First-principles data

| compound | system | method | remark | result | experiment |
|---|---|---|---|---|---|
| monoclinic Cu2SiS3 | iron-on-silicon substitution, 1-in-6 replacement | SOGGA | doubtful | calculated largest Eg near the Fermi energy 0.281 eV | undoped Cu2SiS3 (Cc): band gap 2.56 eV (powder) |
| C1 La5 S4 | thin film exposing the (110) face, thickness ≈ 13 Å, indexed as {210} in the underlying cubic cell, Ce substituted for the outermost La | r2SCAN | - | total magnetic moment per atom 0.11 Bohr magnetons per atom | - |